Computed values

| Crystal | Space group | System | Theory | Remark | Calculated VBM–CBM gap [eV] | measured |
|---|---|---|---|---|---|---|
| CuAg3S2 | I41/amd, tetragonal | - | r²SCAN0 | - | 1.92 | band gap 1.05 eV (jalpaite, 298 K, direct) |
| Rb2In2(Te4O10)(TeO3)2 | P-1 | on the r2SCAN structure | G0W0@r²SCAN | - | 5.15 | - |
| HoFeO3 | Pnma | - | r²SCAN0 | 4f levels left out | 5.14 | optical gap 2.07 eV (taking the gap as direct, at room temperature, from a Tauc plot of absorbance, on a polycrystal) |
| AgVO2(IO3)2 | Pccn | on the r2SCAN structure | mTASK | - | 1.64 | - |
| Tl6SeI4 | P4/mnc | - | B3LYP | it relaxed far from the starting structure | 2.97 | band gap 1.86 eV (single crystal, indirect) |
| A-type Ce2O3 | - | DFT+U geometry obtained with the r2SCAN functional | r²SCANh | - | 2.10 | band gap 2.4 eV |
| TiS3 | P21/m | - | rev-vdW-DF2 | - | 0.26 | band gap 1.3 eV |
| Ti2Na2As2O | I4/mmm, tetragonal | - | rev-vdW-DF2 | - | 0.00 | - |
| GaBa2Se4 | P21/c, monoclinic | lattice parameters and atomic positions from r2SCAN+rVV10 | HISS | - | 2.25 | band gap 1.63 eV (UV/vis/NIR diffuse reflectance) |
| Bi3CsSe5 | Pnma, orthorhombic | - | PBE0 | - | 2.04 | - |
| In2Te3 | Imm2 | - | RPBE | - | 0.21 | In2Te3 (F-43m): band gap 1.0 eV (298 K) |
| zinc-blende BeSe | F-43m, cubic | - | rVV10 | - | 2.66 | band gap 4.0 eV |
| monoclinic CrCl3 | - | - | HSE06 | - | 4.01 | optical gap 3.1 eV (monoclinic layered, optical transmission) |
| Cd4P2I3 | Pbca, orthorhombic | lattice parameters and atomic positions from r2SCAN+rVV10 | HSE06 | - | 2.37 | - |
| paratellurite (TeO2) | - | single point on the r2SCAN geometry | G0W0@PBE | - | 4.36 | optical gap 3.75 eV (α) |
| monoclinic Cu2GeS3 | - | single point on the r2SCAN geometry | HSE06 with spin-orbit coupling | - | 1.19 | band gap 1.65 eV (powder, 295 K, quantum-efficiency edge) |
| Li2CdGeS4 | Pmn21 | - | AM05 | - | 2.36 | band gap 3.1 eV |
| AgCs2F4 | Cmce, orthorhombic | - | HSE06 | - | 2.68 | AgCs2F4 (phase not stated): optical gap 2.2 eV (optical absorption) |
| Ta2NiO6 | P42/mnm, tetragonal | - | HSE06 | - | 4.46 | - |
| La2Ti2O7 | P21 | - | r²SCAN0 | - | 5.61 | optical gap 4.0 eV |
| InKSe2 | C2/c, monoclinic | - | PBE0 | - | 3.16 | InKSe2 (C2/c): band gap 2.71 eV (film, UV/visible spectroscopy) |
| elpasolite BiAgCs2Cl6 | - | - | HSE06 | - | 2.95 | band gap 2.77 eV (cubic double perovskite, powder, optical absorption) |
| Ta2Ba3Se9 | P21/c, monoclinic | - | r²SCAN+rVV10 | - | 1.51 | band gap 1.6 eV (monoclinic Ba3TM2Se9 type, powder, 298 K, UV-vis diffuse reflectance) |
| CuBaSF | P4/nmm, tetragonal | single point on the r2SCAN geometry | CAM-B3LYP | - | 5.64 | band gap 3.2 eV (P4/nmm, 298 K, bulk, undoped) |